DFT results

Calculations on Pd3Te8 (R-3) (+1.6% uniaxial strain along [0001]) with DFT-r2SCAN yield an average strain perpendicular to the loading direction of -0.509 %.
Calculations on Na2TaVS4 (P-6) with SCAN (remark: doubtful: it includes the strain energy of another functional's geometry) yield a ΔEf of -1.30 eV atom⁻¹.
With DFT-PBEsol, we obtain for Al2MoC2 (P-6m2) a ΔEf of 0.19 eV atom⁻¹.
Calculations on ordered Mg0.5Zn0.5Se (P3m1) (+1.5% uniaxial strain along [0001]) with PET-MAD-S 1.6+D3(BJ) (machine-learned potential) yield an average volume per atom of 24.3 Å³/atom.
Calculations on FeSn2 (Fddd) with HSEsol yield an average volume per atom of 19.4 Å³/atom. As measured, FeSn2 (I4/mcm) has a volume of 18.97 Å³/atom (diffraction).
Calculations on Al2BN2Sb (P3m1) with DFT-r2SCAN yield an average volume per atom of 13.4 Å³/atom.
Calculations on Pb5CdSeTe5 (P3m1) (on the lattice of Pb5ZnSeTe5) with TASK yield a calculated Eg of 1.24 eV.
Calculations on Sr2ZrPbO6 (Pmna) with TM yield an energy relative to the ordered C2/m structure of 3.090 meV/atom.
With r2SCAN+D3(BJ), we obtain for LuNbO4 (I4_1/a) (on the lattice of LuBiO4) an effective mass of electrons of 2.19 m₀.
Calculations on argyrodite Li6PO5Br with DFT-HSE06 yield an a-axis length of 8.275 angstrom, a calculated density of 2.726 g/cm^3, an avg. NN distance rNN of 1.855 angstrom, a minimum distance from Li to its nearest neighbors of 1.927 angstrom and a longest Li bond length in the first coordination shell of 1.962 angstrom. In the lab, it shows a = 8.297 Å (X-ray diffraction).
Calculations on BeCdPb2As4 (I-4) (-3.6% uniaxial strain along [110]) with DFT-HSE06 yield a calculated Eg of 0.00 eV.
Calculations on Co2CuIn2 (I4/mmm) with DFT-PBEsol yield a net spin moment of 0.60 μ_B/atom.
Calculations on TiCo4Al5 (P4/mmm) with DFT-r2SCAN yield an a-axis length of 2.811 angstrom, a c of 15.41 angstrom, a calculated density of 5.709 g/cm^3 and an avg. NN distance rNN of 2.478 angstrom.
With SevenNet-l3i5 (machine-learned potential), we obtain for Sc5Co4Ga (P4/mmm) an elastic stiffness constant C44 of 22.25 GPa, a Poisson's ratio (Hill) of 0.384, a longitudinal wave speed cL in a polycrystal of 5.030 km s⁻¹, a transverse elastic wave velocity in the polycrystal of 2.180 km s⁻¹ and a Debye temperature from elastic constants of 290.4 K.
Calculations on In2Al3P4Sb (Imm2) (on the lattice of In2Al3As4Sb) with DFT-r2SCAN yield a calculated Eg of 1.06 eV.
With DFT-HSE06, we obtain for Au2MgSiSeTe3 (P1) a calculated Eg of 1.41 eV.
With r2SCAN+D4, we obtain for C2H8N2 (P2_1/c) (at 4 GPa) (remark: doubtful) a harmonic mean of the directional hole effective masses of 1.023 m₀.
Calculations on Ni4Au2CuAgPb8 (C2/m) (at 3 GPa) with MACE-MPA-0 (machine-learned potential) yield an average volume per atom of 21.3 Å³/atom.
Calculations on CuGeF6 (R-3) with DFT-PBEsol yield an average volume per atom of 11.9 Å³/atom.
With TASK, we obtain for C12O12Ru4S4 (I-43m) (at 1.5 GPa) (remark: doubtful) an effective mass of electrons of 3.96 m₀.
With DFT-r2SCAN, we obtain for TlInAl2Po4 (P4/mcc) (remark: doubtful: the gap is so narrow that the bands may be inverted) an effective mass of electrons of 0.32 m₀.
With r2SCAN+D3(BJ), we obtain for SnWS3Se (R3m) an average volume per atom of 20.9 Å³/atom.
With vdW-DF, we obtain for ordered SnZnTe0.75Se1.25 (Cmm2) (Cmm2 order with 58% unlike pairs) a density of electronic states g(E) within roughly 0.4 eV on either side of the Fermi level of 0.106 states/eV per atom.
With EAM (force field), we obtain for MoPt5Cu4 (P4/mmm) a bulk modulus of 195 GPa.